Calculations on L12 Fe₃Pt with MACE-MPA-0 (machine-learned potential) yield a bulk modulus B_0 of 168 GPa. With DFT-PBE, we obtain for tetragonal CaBa₃As₂O (P4/mmm, #123) a computed bandgap energy of 0.0 eV. With DFT-PBE, we obtain for orthorhombic ordered Ba₀.₅Sr₀.₅RuO₃ (Imm2, #44) (-0.8% biaxial strain in the (001) plane) a maximum distance from Sr to its first-shell neighbors of 3.189 Å and a strain perpendicular to the (001) plane of 0.678 %. With PET-MAD-S 1.6 (machine-learned potential), we obtain for trigonal GaIn₂PSb₂ (P3m1, #156) a stiffness matrix element C44 of 23.04 GPa, a polycrystalline Poisson's ratio ν (Hill average) of 0.285, an estimated Vickers hardness (empirical correlation) of 3.759 GPa, a speed of sound (longitudinal, polycrystalline) of 3.940 km s⁻¹, an isotropic aggregate V_S of 2.160 km s⁻¹ and a Debye temperature Θ_D from the average sound velocity of 231.3 K. Calculations on orthorhombic ordered Ba₀.₅Ca₀.₅NbO₃ (Amm2, #38) with DFT-PBEsol (remark: doubtful) yield a D(E) averaged from about 0.2 eV below to about 0.2 eV above E_F of 0.248 states/eV per atom. Calculations on orthorhombic Bi₂ZnBa₂ (Ibam, #72) (+3% biaxial strain in the (010) plane, other dimensions held) with PW91 (remark: doubtful: the gap is so narrow that the bands may be crossed or inverted) yield a computed bandgap energy of 0.1 eV. With DFT-PBE, we obtain for YSc2InN4 (I-4m2) (+2% biaxial strain in the (001) plane) a lowest zone-centre optic mode frequency (negative when imaginary) of 44.02 1/cm. With PBE+D3(BJ), we obtain for trigonal Ge₄Si₅C₃ (P3m1, #156) (at 6 GPa) a mean atomic volume of 16 Å³/atom. With Tersoff (force field), we obtain for rhombohedral ordered Ge₀.₂₅Si₀.₇₅ (R3m, #160) (-1.2% uniaxial strain along [0001]) a mean atomic volume of 20 Å³/atom. Calculations on Sr2MnO4 (I4/mmm) (-2% uniaxial strain along [110]) with DFT (r2SCAN) yield a net magnetization of 0.0 μB per atom. With revPBE, we obtain for cubic Ir₃Ta (Pm3̄m, #221) (on the lattice of HfIr3) a computed bandgap energy of 0.0 eV. With DFT (r2SCAN), we obtain for Li4AlGa3O8 (P1) (+2.4% biaxial strain in the (001) plane, other dimensions held) an elastic strain energy of 7.586 meV/atom and a mean in-plane stress σ_∥ (positive = tensile) of 5.104 GPa. Calculations on monoclinic ordered Zr₀.₅Ti₀.₅O₂ (P2₁, #4) with r2SCANh yield a computed bandgap energy of 3.8 eV. As measured, Zr0.5Ti0.5O2 (alloy, Pbcn) has a band gap of 3.65 eV (diffuse reflectance at room temperature). Calculations on monoclinic ordered In₀.₅Al₀.₅Tl₂Sb₃ (Cm, #8) with r2SCAN+rVV10 yield a D(E) averaged from about 0.4 eV below to about 0.4 eV above E_F of 0.098 states/eV per atom. Calculations on ScInN2 (P3m1) with DFT-PBE yield a mean electronic dielectric constant ε_∞ of 6.819. Calculations on orthorhombic ZnSiN2 (Pna21) with HSE03 yield a computed bandgap energy of 4.7 eV. Calculations on monoclinic MnSr₂TeO₆ (C2/m, #12) with PET-OMat-S (machine-learned potential) yield a lowest zone-centre optic mode frequency (negative when imaginary) of 66.09 1/cm. Calculations on trigonal lanthanum lutetium oxide (P3m1, #156) (+1.5% uniaxial strain along [11-20]) with DFT-PBEsol yield an elastic strain energy of 0.203 meV/atom and a σ_uniaxial (tensile > 0) of 0.440 GPa. Calculations on monoclinic Bi₂Na₃ (C2/c, #15) (+1.2% uniaxial strain along [100]) with DFT-PBEsol yield an a of 8.593 Å, a lattice parameter b of 8.810 Å, a c lattice constant of 8.131 Å, a density of 5.393 g/cc, a mean distance to the closest neighbouring atom of 3.184 Å and a shortest Na–neighbor distance in the first coordination shell of 3.234 Å. Calculations on trigonal Ge₃C (P3m1, #156) with DFT (LDA) yield a bulk modulus B_0 of 105 GPa. With DFT (r2SCAN), we obtain for hexagonal Sn₃CuZr₅ (P6₃/mcm, #193) (+3% uniaxial strain along [0001]) an a of 8.600 Å, a c lattice constant of 6.055 Å, a density of 7.500 g/cc, a mean distance to the closest neighbouring atom of 2.857 Å, a shortest Zr–neighbor distance in the first coordination shell of 2.706 Å and a maximum distance from Zr to its first-shell neighbors of 3.218 Å. In the lab, unstrained Sn3CuZr5 (P63/mcm) shows a = 8.6, c = 5.868 Å (X-ray diffraction). With DFT-PBE, we obtain for Ba2ZrTiO6 (Pmm2) (+1% biaxial strain in the (010) plane) a maximum distance from Ti to its first-shell neighbors of 2.098 Å and a strain perpendicular to the (010) plane of -0.625 %. With WC, we obtain for CaMg4Y (P-6m2) a D(E) averaged from about 0.4 eV below to about 0.4 eV above E_F of 0.828 states/eV per atom. With DFT-PBE, we obtain for Y2Ru2GeSi (Pmn21) an a of 4.365 Å, a lattice parameter b of 7.032 Å, a c lattice constant of 7.210 Å, a density of 7.213 g/cc and a mean distance to the closest neighbouring atom of 2.642 Å.